LDA predicts that CsBr2F (P4/mmm) (+2% biaxial strain in the (001) plane) has a calculated smallest direct gap of 1.733 eV. LDA predicts that fcc Ir has a bulk modulus of 407 GPa. In experiments on it, the bulk modulus is 341 GPa (fcc, 300 K, neon pressure medium, to 70 GPa, XRD compression). PBE predicts that L12 AuPd<sub>3</sub> has an energy of formation of -0.05 eV/atom. PBEsol gives rock-salt SrSe (Fm-3m) (+6.75% shear strain between [001] and [110]) a mean distance to the nearest neighbour of 3.099 Å, a shortest distance from Sr to its first shell of neighbours of 3.099 Å and a longest distance from Sr to its first shell of neighbours of 3.099 Å. LDA predicts that L12 ScAl<sub>3</sub> has a density of states within about 0.2 eV of the Fermi level of 0.304 states/eV per atom. PET-OMat-S (machine-learned potential) gives Ag1 Cu2 Rh1 (#156) an energy of formation of 0.13 eV/atom. EAM (force field) predicts that fcc Cu (under 8 GPa pressure) has a volume of 11.2 Å³/atom. When Cu (Fm-3m) at ambient pressure is measured, the volume is 11.81 Å³/atom (diffraction). GFN1-xTB (tight binding) gives 3C-SiC (uniaxial [110] strain of -1.6%) an energy relative to the unstrained cell of 3.226 meV/atom and a uniaxial stress, positive in tension of -5.766 GPa. PBEsol gives antifluorite Mg2Ge (Fm-3m) (at 1.5 GPa) a lattice constant a of 6.306 Å, a density of 3.212 g/cm³, a mean distance to the nearest neighbour of 2.730 Å, a shortest distance from Mg to its first shell of neighbours of 2.730 Å, a longest distance from Mg to its first shell of neighbours of 2.730 Å and a change in volume of -2.656 %. As measured, Mg2Ge (antifluorite, Fm-3m) at ambient pressure has a = 6.384 Å. As measured, Mg2Ge (cubic, Fm-3m) at ambient pressure has a density of 3.09 g/cm³. LAK gives Au1 In1 Pd2 (#164) a calculated band gap of 0.00 eV. LDA gives ordered NaI<sub>0.25</sub>Br<sub>0.75</sub> (#221) a bulk modulus of 25 GPa. PBEsol gives hexagonal close-packed Zr (under uniaxial strain of +2.4% in the [11-20] direction, other dimensions fixed) (remark: doubtful) a mean Fermi velocity of 2.875 10⁵ m/s.